Calculated properties

- hexagonal ZrTaN2 (No. 187): PBEsol electronic density of states near the Fermi level (within about 0.4 eV) 0.359 states/eV per atom
- monoclinic Se3S5 (No. 8): PBEsol+D3 (remark: doubtful: it includes the strain energy of another functional's geometry) mixing enthalpy (reference states: Se and S, both in space group Pbam) 25.56 meV atom⁻¹
- thortveitite-type Cu2P2O7: MACE-MPA-0 (machine-learned potential) average volume per atom 11.8 Å^3/atom; vs experimental value: volume 10.91 Å³/atom (diffraction)
- cubic AlIn3P4 (No. 215): PBE+D4 bulk modulus B 71 GPa
- tetragonal HfSiSe (No. 129), with -1% equibiaxial strain applied parallel to (001): PBEsol lattice parameter along the a axis 3.552 angstrom, length of lattice vector c 8.348 angstrom; vs experimental value: unstrained HfSiSe (tetragonal, P4/nmm): a = 3.63, c = 8.32 Å
- orthorhombic SnO (No. 31), 2D sheet, number of layers: 4: PBE+D3(BJ) valence band maximum below the vacuum level 4.88 eV; vs experimental value: SnO (P4/nmm): ionisation energy 4.65 eV (film, p-type, measured in air, photoelectron spectroscopy in air)
- trigonal Si2CGe (No. 156), bismuth-for-germanium substitution (Bi_Ge), 1 out of 9: PBEsol electronic density of states near the Fermi level (within about 0.4 eV) 0.288 states/eV per atom
- Sc7AlN8 (C2/m), neutral Sc vacancy (site 1 of 4), 32-atom cell: PBEsol mean outward displacement of first-shell atoms from the defect site 0.121 angstrom, largest displacement of a host atom 0.158 angstrom
- (110)-oriented B2 NiAl surface (No. 221), 10.2 Å thick: LDA electronic density of states near the Fermi level (within about 0.2 eV) 0.498 states/eV per atom
- orthorhombic ZrTiO4 (No. 26), neutral oxygen vacancy (V_O) (next to 2 Zr), pure-element reservoirs, 24-atom supercell: MACE-MPA-0 (machine-learned potential) (remark: doubtful) defect formation enthalpy ΔHf 5.90 eV
- cubic Be2MnCo (No. 225), ruthenium-for-cobalt substitution (Ru_Co), 1 out of 8: LDA electronic density of states near the Fermi level (within about 0.4 eV) 0.512 states/eV per atom, DOS spin polarization near EF -25.71 %, net spin magnetic moment per cell 24.06 μB, largest atomic spin magnetic moment 2.445 μB
- orthorhombic MgCdZn2O4 (No. 38): GW (G₀W₀@PBE) theoretical energy gap 1.74 eV
- MoC (P63/mmc), (10-10) surface, 7.5 Å film: PBE E_vac − EF 4.66 eV; vs experimental value: MoC (phase not stated): work function 3.8 eV
- tetragonal ZrHfN2 (No. 123), neutral hafnium vacancy (V_Hf), 32 atoms per supercell: LDA electronic density of states near the Fermi level (within about 0.4 eV) 0.295 states/eV per atom
- vacancy-ordered double perovskite Cs2PbCl6 (Fm-3m), (110) surface, 3.8 Å film: PBE electron affinity (EA) 5.41 eV
- GeSiO4 (Cmmm), (100) surface, 12.1 Å film: PBEsol average nearest-neighbor distance 1.772 angstrom, film thickness measured between the outermost atomic centers 11.75 angstrom, minimum distance between any two atoms 1.689 angstrom
- (110)-oriented monoclinic NbW2Si6 surface (No. 12), 8.6 Å thick: PBEsol (remark: doubtful: it includes the strain energy of another functional's geometry) γ_surf 2.56 J m-2
- monoclinic Ge2SiN4 (No. 6): PBE theoretical widest band gap in the vicinity of the Fermi level 2.664 eV, theoretical energy gap between occupied and unoccupied states 2.664 eV
- Fe2NiGaN (P4/mmm): PBE total magnetic moment per atom 0.80 μB per atom
- orthorhombic Sb2NbAsO10 (No. 38): PBEsol conduction-band effective mass 0.47 m_e
- ReSTe (I-4m2), neutral rhenium antisite on the sulfur site, periodic cell with 24 atoms: PBE (remark: doubtful: the moment doesn't fit the electron count, so bands are partly filled on this k-mesh) theoretical energy gap between occupied and unoccupied states 0.000 eV
- (11-20)-oriented trigonal GaVGe2 surface (No. 156), 4.1 Å thick: PBE theoretical energy gap 0.00 eV
- orthorhombic Al3N2P (No. 44): PBE lattice parameter along the a axis 3.344 angstrom, length of lattice vector b 10.14 angstrom, length of lattice vector c 4.716 angstrom
- hexagonal HfB2, neutral boron vacancy (V_B), 24 atoms per supercell: MS2 electronic density of states near the Fermi level (within about 0.4 eV) 0.235 states/eV per atom